| compound | symmetry | system | method | remark | result | lab value |
|---|---|---|---|---|---|---|
| Ti₂InC MAX phase | - | Mg_In defect, 1 in 8 | r2SCAN+SOC | - | electronic density of states near the Fermi level (within about 0.4 eV) 0.384 states/eV per atom | - |
| ordered Hf₀.₅Zr₀.₅Si | P2₁/m | - | PET-OMat-S (machine-learned potential) | - | formation energy from the elements -0.88 eV/atom | - |
| hexagonal close-packed Tl | - | In_Tl defect, under -1% of biaxial strain in the (0001) plane, 1 in 36 | GGA-PBE | - | a-axis length 3.581 angstrom; length of lattice vector c 5.629 angstrom; average distance from the dopant site to its 12 nearest neighbors 3.514 angstrom; lattice volume change on a per-atom basis -0.097 % | - |
| Sn₄Ge₅Si₅ | P1 | Sn_Ge× defect (site 3 of 5), 28-atom cell, from the pure elements | DFT-LDA | doubtful: it includes the strain energy of another functional's geometry | E_form 0.03 eV | - |
| ZnSiCS | R3m | - | GGA-PBEsol | - | volume per atom 13.9 Å3/atom | - |
| NbSSe | P63mc | sheet, 3 layers | PBE+D3(BJ) | doubtful | workfunction 5.85 eV | - |
| Tl2O | R-3m | sheet, 4 layers | PBE+D4 | - | VBM depth below vacuum 4.55 eV | - |
| scheelite-type PbMoO₄ | - | V_Pb× defect, 24-atom cell, from the pure elements | r²SCAN | - | E_form 5.86 eV | - |
| GaAs | - | - | r²SCAN | - | volume per atom 22.7 Å3/atom | volume 22.59 Å³/atom (diffraction) |
| 3R-WS₂ | R3m | free-standing 2D crystal, 1 layer | GGA-PBE | - | CBM depth below vacuum 3.77 eV | - |
| Fe2Ni | C2/m | (100) surface, 6.1 Å film | r²SCAN | - | electronic density of states near the Fermi level (within about 0.2 eV) 0.773 states/eV per atom; spin polarization near the Fermi level -64.18 %; maximum atom-resolved spin moment 3.042 μ_B | - |
| BiSbTe₃ | C2/m | free-standing 2D crystal, 1 layer | PBE+D3(BJ) | - | mean nearest-neighbour distance 3.032 angstrom; distance between the outermost atomic planes 7.529 angstrom; a-axis length 4.282 angstrom; length of lattice vector b 7.437 angstrom | - |
| WNb | - | (100) film, about 10 Å thick, with Re for the outermost Nb | DFT-LDA | - | electronic density of states near the Fermi level (within about 0.2 eV) 1.147 states/eV per atom | - |
| CuCrS2 | R3m | (11-20) surface, 6.9 Å film | GGA-PBEsol | - | surface energy 0.75 J m-2 | - |
| alpha-MoTe₂ | - | V_Mo× defect, 24-atom cell | rev-vdW-DF2 | - | average outward movement of the atoms coordinating the defect site -0.070 angstrom; largest host-atom relaxation distance 0.085 angstrom | - |
| wurtzite MgSe | - | - | HSE06@PBE | - | calculated band gap Eg 3.56 eV | MgSe (zincblende, F-43m): band gap 4.0 eV |
| monoclinic ZrO2 | P21/c | - | HSE06@PBE | - | calculated widest band gap in the vicinity of the Fermi level 5.554 eV; calculated HOMO-LUMO energy gap ΔEHL 5.554 eV | band gap 5.83 eV (monoclinic, direct) |
| ordered Sn₀.₃Ge₀.₄Si₀.₃ | Cm | - | r²SCAN | - | calculated HOMO-LUMO energy gap ΔEHL 0.000 eV | - |
| ordered Sn₀.₂₅Ge₀.₇₅Te | R3m | - | GGA-PBE | doubtful: it includes the strain energy of another functional's geometry | formation energy from the elements -0.11 eV/atom | - |
| ordered Ta₀.₅Nb₀.₅N | Pmma | V_Nb× defect, 32-atom cell, from the pure elements | PET-OMat-S (machine-learned potential) | - | E_form 1.11 eV | - |
| Bi₂Sb₄Se₂Te₇ | Cm | free-standing 2D crystal, 2 layers | SevenNet-0+D3(BJ) (machine-learned potential) | - | cleaving energy 0.43 J m-2 | - |
| HfMoN2 | P3m1 | neutral N vacancy, 36-atom cell, from the pure elements | r2SCAN+SOC | doubtful: it includes the strain energy of another functional's geometry | E_form 0.85 eV | - |
| Hf₂ZrSi₃N₈ | P1 | V_N× defect (site 8 of 8), 28-atom cell | r²SCAN | - | M_tot per cell 1 μ_B; maximum atom-resolved spin moment 0.099 μ_B | - |
| InGa₂N₃ | P3m1 | - | GGA-PBE | - | a-axis length 3.335 angstrom; length of lattice vector c 16.41 angstrom | - |